Computed values

At the r²SCAN level, ordered TiTa0.5Nb0.5N2 (space group #160) (+1.6% equibiaxial strain in (0001)) shows a mean atomic volume of 10.3 Å3/atom. According to r²SCAN, Pb2SeTe (space group R-3m) has a mean atomic volume of 32.1 Å3/atom. At the PBEsol level, Fe (space group #225) (remark: doubtful) shows a mean atomic volume of 9.9 Å3/atom. As measured, it has a volume of 11.58 Å³/atom (diffraction). According to PBE, MgZnO2 (space group P3m1) (+3% biaxial strain in the (0001) plane) has a mean atomic volume of 12.6 Å3/atom.